Simulation summary

Crystal, Symmetry, Case, Functional, Remark, Result, expt.
Y2GeAs, "Cmcm, #63", -, DFT (r2SCAN), -, "r2SCAN resistivity of a square wire of width 8 nm at 300 K, including any spin-orbit correction 57.7 μΩ-cm; r2SCAN Drude scattering time τ of electrons at 300 K, including any SOC correction 11.1 fs; ρph(77 K) from Ziman's formula (r2SCAN, with any SOC correction) 10.06 μΩ-cm; plasma frequency (r2SCAN, with any SOC correction) 2.80 eV; phonon-limited TCR at 300 K (r2SCAN, including any SOC correction) 0.354 % per K; ratio of the largest to the smallest principal resistivity 2.11", -
Ta2ThO7, "Imma, #74", -, r2SCAN+rVV10, -, B0 159 GPa, -
TiO5S, "C2/c, #15", -, DFT (r2SCAN), -, net magnetization 0.0 Bohr magnetons per atom, -
Nb3N2, "R-3c, #167", -, Boltzmann equation in r2SCAN, "without scattering by electrons; metallic, and in good metals electrons carry most of the heat; the lattice part leaves out scattering by electrons, so may be too high", "Wiedemann–Franz estimate of the electron thermal conductivity in r2SCAN at 300 K 16.00 W m⁻¹ K⁻¹; ratio of maximum to minimum directional lattice thermal conductivity at 300 K from the Boltzmann transport equation with the r2SCAN functional 1.01; smallest eigenvalue of the κL tensor at 300 K (r2SCAN-BTE) 57.30 W m⁻¹ K⁻¹; lattice thermal conductivity (κxx + κyy + κzz)/3 at 300 K (r2SCAN, BTE) 57.73 W m⁻¹ K⁻¹", -
defect chalcopyrite HgGa2Te4, I-4, -, DD-RSH-CAM with spin-orbit coupling, -, calculated band-gap energy 1.4 eV, -
TaLa2LiO6, "P2_1/c, #14", (011)-oriented surface, DFT (r2SCAN), -, γ_surf 0.9 J m⁻², -
Cd(C6H6PO2)Cl·H2O, C2/c, -, DFT (r2SCAN), -, r2SCAN high-frequency relative permittivity 2.92, -
InSe, "I4/mmm, #139", -, QSGW, -, calculated band-gap energy 0.3 eV, "InSe (layered bulk crystal, polytype not specified, R3m): band gap = 1.35 eV (optical transmission)"
CrSc3O6, "R-3, #148", -, "Meep, on r2SCAN with the gap of HSE06", -, WGP extinction ratio at 248 nm 0.4 dB; wire-grid polarizer transmittance at 248 nm 99 %, -
Ti3B4, "Immm, #71", -, DFT (r2SCAN), -, mass density 4.56 g/cm3; ΔE vs. competing phases -3 meV atom⁻¹; N(EF) 0.30 per eV per atom, "density = 4.56 g/cm³ (orthorhombic, theoretical (X-ray) density)"
CoPdSb2, P-3m1, (02-21) surface, r2SCAN+rVV10, -, γ_surf 1.3 J m⁻², -
BiMgO3, R3, -, hybrid DFT (HSE06), -, calculated band-gap energy 2.0 eV, -
Li3Cd2In3, R3m, -, DFT (r2SCAN), -, V/N 21 Å3/atom, -
spinel Rh2MnO4, -, -, "Meep, on r2SCAN+U with the gap of HSE06", -, WGP extinction ratio at 365 nm 6.0 dB; wire-grid polarizer transmittance at 365 nm 86 %, -
Cu2MgIn2S5, C2, wavelength: 248, hybrid DFT (HSE06), -, "n(248 nm, HSE06) 2.71; HSE06 birefringence at 248 nm 0.106", -
Cd2MgSe3, "Cmc2_1, #36", -, r2SCAN+rVV10, -, enthalpy of formation -1.0 eV atom⁻¹, -
Cu2ZnGeTeS3, Cm, -, phonons at Γ and the response to a field (r2SCAN+rVV10), -, DC dielectric constant specified in the AMSET settings 12.0; effective polar optical phonon energy 33 meV, -
Ca2BiH, P4/nmm, -, G0W0 with spin-orbit coupling, -, calculated band-gap energy 1.0 eV, -
Ni4CoLa, "Cmmm, #65", (130)-oriented surface, DFT (r2SCAN), -, E_vac − EF 3.6 eV, -
Y3GeN2, "P6_3/mmc, #194", -, DFT (r2SCAN), -, V/N 18 Å3/atom, -
ZnMg2Te3, "Cc, #9", -, r2SCAN+rVV10, -, V/N 32 Å3/atom, -
K2La2Ti3O10, I4/mmm, -, "r2SCAN with the gap of HSE06, with independent particles", -, film k at 633 nm 0.00; index of refraction of the film at 633 nm 2.15, -
GaHf4C2, "Cmcm, #63", -, DFT (r2SCAN), -, electron-phonon resistivity at 300 K 33 μΩ-cm, -
GaAs, "I4/mmm, #139", -, DFT (r2SCAN), -, enthalpy of formation 0.0 eV atom⁻¹, GaAs (F-43m): formation enthalpy = -71 kJ/mol (298 K)